{"formula": "UOs₃B₂", "sg": "P6/mmm, hexagonal", "xc": "r²SCAN", "largest atom-resolved magnetic moment [Bohr magnetons]": 1.49, "spontaneous magnetization [T]": 0.00, "magnitude of the spin polarization at the Fermi level [%]": 0.0, "energy change from FM to the most stable non-FM ordering [meV per magnetic atom]": -16}
{"formula": "FeWCl₆", "sg": "C2/c, monoclinic", "xc": "r²SCAN+U+rVV10", "remark": "the magnetic order is undecided", "largest atom-resolved magnetic moment [Bohr magnetons]": 3.58, "spontaneous magnetization [T]": 0.12, "energy change from FM to the most stable non-FM ordering [meV per magnetic atom]": -9}
{"formula": "Ti₃AuO", "sg": "Pm3̄m, cubic", "xc": "PBE", "largest atom-resolved magnetic moment [Bohr magnetons]": 0.24, "spontaneous magnetization [T]": 0.19, "magnitude of the spin polarization at the Fermi level [%]": 9, "energy change from FM to the most stable non-FM ordering [meV per magnetic atom]": 2}
{"formula": "EuH₂B₂O₅", "sg": "P31m, trigonal", "xc": "r²SCAN", "remark": "the magnetic order is undecided", "largest atom-resolved magnetic moment [Bohr magnetons]": 6.84, "spontaneous magnetization [T]": 1.00, "energy change from FM to the most stable non-FM ordering [meV per magnetic atom]": 0.0}
{"formula": "Cu₂TcBr₆", "sg": "R3̄, rhombohedral", "xc": "r²SCAN+rVV10", "largest atom-resolved magnetic moment [Bohr magnetons]": 2.07, "spontaneous magnetization [T]": 0.00, "energy change from FM to the most stable non-FM ordering [meV per magnetic atom]": -20}
{"formula": "KNiS₂", "sg": "I4̄2d, tetragonal", "xc": "r²SCAN", "largest atom-resolved magnetic moment [Bohr magnetons]": 1.03, "spontaneous magnetization [T]": 0.00, "magnitude of the spin polarization at the Fermi level [%]": 0.0, "energy change from FM to the most stable non-FM ordering [meV per magnetic atom]": -8.1}
{"formula": "Y2MnS4", "sg": "Cmc21", "xc": "r²SCAN+rVV10", "largest atom-resolved magnetic moment [Bohr magnetons]": 4.32, "spontaneous magnetization [T]": 0.00, "energy change from FM to the most stable non-FM ordering [meV per magnetic atom]": -13}
{"formula": "V₂FeB₆", "sg": "P6/mmm, hexagonal", "xc": "PBE", "largest atom-resolved magnetic moment [Bohr magnetons]": 1.05, "spontaneous magnetization [T]": 0.00, "magnitude of the spin polarization at the Fermi level [%]": 0.0, "energy change from FM to the most stable non-FM ordering [meV per magnetic atom]": -3}
{"formula": "TlFe₂S₂", "sg": "Cmmm, orthorhombic", "xc": "r²SCAN+rVV10", "largest atom-resolved magnetic moment [Bohr magnetons]": 2.92, "spontaneous magnetization [T]": 0.00, "magnitude of the spin polarization at the Fermi level [%]": 0.0}
{"formula": "EuB₂O₃F₂", "sg": "P2₁, monoclinic", "xc": "r²SCAN", "remark": "the magnetic order is undecided", "largest atom-resolved magnetic moment [Bohr magnetons]": 6.78, "spontaneous magnetization [T]": 0.87, "energy change from FM to the most stable non-FM ordering [meV per magnetic atom]": 0.0}
{"formula": "GdPd₆Bi", "sg": "P4/mmm, tetragonal", "xc": "r²SCAN", "largest atom-resolved magnetic moment [Bohr magnetons]": 7.02, "spontaneous magnetization [T]": 0.00, "magnitude of the spin polarization at the Fermi level [%]": 0.0, "energy change from FM to the most stable non-FM ordering [meV per magnetic atom]": -2}
{"formula": "Rb₄RhO₄", "sg": "I4/m, tetragonal", "xc": "r²SCAN", "largest atom-resolved magnetic moment [Bohr magnetons]": 1.33, "spontaneous magnetization [T]": 0.00, "energy change from FM to the most stable non-FM ordering [meV per magnetic atom]": -11}
{"formula": "Cs₂LiVCl₆", "sg": "P3̄m1, trigonal", "xc": "r²SCAN+U+rVV10", "largest atom-resolved magnetic moment [Bohr magnetons]": 1.74, "spontaneous magnetization [T]": 0.00, "energy change from FM to the most stable non-FM ordering [meV per magnetic atom]": -1}
{"formula": "Sc₂TiFe₃Si₃", "sg": "Ima2, orthorhombic", "xc": "PBE", "largest atom-resolved magnetic moment [Bohr magnetons]": 1.00, "spontaneous magnetization [T]": 0.00, "magnitude of the spin polarization at the Fermi level [%]": 0.0}
{"formula": "FeO(OH)", "sg": "Fdd2", "xc": "r²SCAN+U", "largest atom-resolved magnetic moment [Bohr magnetons]": 3.95, "spontaneous magnetization [T]": 0.00, "energy change from FM to the most stable non-FM ordering [meV per magnetic atom]": -176, "lab value": "FeO(OH) (goethite, Pnma): ordered moment 3.8 μB (for Fe), saturation magnetisation 0.0025 T (weak parasitic ferromagnetism, approximate)"}
{"formula": "BaFeO₃", "sg": "Cmcm, orthorhombic", "xc": "r²SCAN+U", "largest atom-resolved magnetic moment [Bohr magnetons]": 3.05, "spontaneous magnetization [T]": 0.00, "energy change from FM to the most stable non-FM ordering [meV per magnetic atom]": -105, "lab value": "BaFeO3 (cubic perovskite, Pm-3m): saturation moment per atom 0.7 μB (powder, in a saturating field, magnetisation)"}
{"formula": "MnVS2", "sg": "R-3m", "xc": "r²SCAN", "largest atom-resolved magnetic moment [Bohr magnetons]": 4.28, "spontaneous magnetization [T]": 0.00, "energy change from FM to the most stable non-FM ordering [meV per magnetic atom]": -109}
{"formula": "Mn₃Rh₃PdSn", "sg": "R3m, rhombohedral", "xc": "r²SCAN+rVV10", "largest atom-resolved magnetic moment [Bohr magnetons]": 4.03, "spontaneous magnetization [T]": 1.38, "magnitude of the spin polarization at the Fermi level [%]": 55, "energy change from FM to the most stable non-FM ordering [meV per magnetic atom]": 26.9}
{"formula": "La₂ZrZn₉", "sg": "R3m, rhombohedral", "xc": "r²SCAN", "remark": "the magnetic order is undecided", "largest atom-resolved magnetic moment [Bohr magnetons]": 0.80, "spontaneous magnetization [T]": 0.00, "magnitude of the spin polarization at the Fermi level [%]": 0.0, "energy change from FM to the most stable non-FM ordering [meV per magnetic atom]": 0.0}
{"formula": "Cs₆V₂Br₅F₇", "sg": "P4mm, tetragonal", "xc": "r²SCAN+U", "largest atom-resolved magnetic moment [Bohr magnetons]": 1.50, "spontaneous magnetization [T]": 0.00, "energy change from FM to the most stable non-FM ordering [meV per magnetic atom]": -14}
{"formula": "K2Mn5S6", "sg": "F222", "xc": "r²SCAN", "largest atom-resolved magnetic moment [Bohr magnetons]": 4.04, "spontaneous magnetization [T]": 0.18}
{"formula": "MnTi6TeO16", "sg": "Fmmm", "xc": "r²SCAN+U", "remark": "the magnetic order is undecided", "largest atom-resolved magnetic moment [Bohr magnetons]": 4.09, "spontaneous magnetization [T]": 0.00, "energy change from FM to the most stable non-FM ordering [meV per magnetic atom]": -1}
{"formula": "BaVO3", "sg": "P63/mmc", "xc": "r²SCAN+U", "largest atom-resolved magnetic moment [Bohr magnetons]": 0.53, "spontaneous magnetization [T]": 0.00, "energy change from FM to the most stable non-FM ordering [meV per magnetic atom]": -76.3}
{"formula": "LiYCo₂Ni₂", "sg": "Imm2, orthorhombic", "xc": "r²SCAN", "largest atom-resolved magnetic moment [Bohr magnetons]": 1.75, "spontaneous magnetization [T]": 0.51, "magnitude of the spin polarization at the Fermi level [%]": 53, "energy change from FM to the most stable non-FM ordering [meV per magnetic atom]": 40}
{"formula": "neptunium diselenide", "sg": "Immm, orthorhombic", "xc": "r²SCAN+rVV10", "largest atom-resolved magnetic moment [Bohr magnetons]": 3.55, "magnitude of the spin polarization at the Fermi level [%]": 92}
{"formula": "FeZrOF5", "sg": "Cmc21", "xc": "PBE", "largest atom-resolved magnetic moment [Bohr magnetons]": 3.23, "spontaneous magnetization [T]": 0.00, "energy change from FM to the most stable non-FM ordering [meV per magnetic atom]": -491}
{"formula": "EuIrSi₂", "sg": "Cmcm, orthorhombic", "xc": "r²SCAN", "largest atom-resolved magnetic moment [Bohr magnetons]": 6.70, "spontaneous magnetization [T]": 0.00, "magnitude of the spin polarization at the Fermi level [%]": 0.0, "energy change from FM to the most stable non-FM ordering [meV per magnetic atom]": -18}
{"formula": "Na₂MnIrO₆", "sg": "P2₁/c, monoclinic", "xc": "r²SCAN", "largest atom-resolved magnetic moment [Bohr magnetons]": 2.41, "spontaneous magnetization [T]": 0.00, "magnitude of the spin polarization at the Fermi level [%]": 0.0}
{"formula": "BaAgTiRuO6", "sg": "P4mm", "xc": "r²SCAN", "largest atom-resolved magnetic moment [Bohr magnetons]": 1.25, "spontaneous magnetization [T]": 0.00}
{"formula": "LiCu2F6", "sg": "P42/mnm", "xc": "r²SCAN", "largest atom-resolved magnetic moment [Bohr magnetons]": 1.04, "spontaneous magnetization [T]": 0.00, "energy change from FM to the most stable non-FM ordering [meV per magnetic atom]": -10.4}
{"formula": "Mn₅FeC₃", "sg": "P2/m, monoclinic", "xc": "r²SCAN", "largest atom-resolved magnetic moment [Bohr magnetons]": 2.56, "spontaneous magnetization [T]": 1.92, "magnitude of the spin polarization at the Fermi level [%]": 22, "energy change from FM to the most stable non-FM ordering [meV per magnetic atom]": 62}
{"formula": "MnCu₄Sb₂", "sg": "R3̄m, rhombohedral", "xc": "r²SCAN+rVV10", "largest atom-resolved magnetic moment [Bohr magnetons]": 4.20, "spontaneous magnetization [T]": 0.43, "magnitude of the spin polarization at the Fermi level [%]": 27, "energy change from FM to the most stable non-FM ordering [meV per magnetic atom]": 18}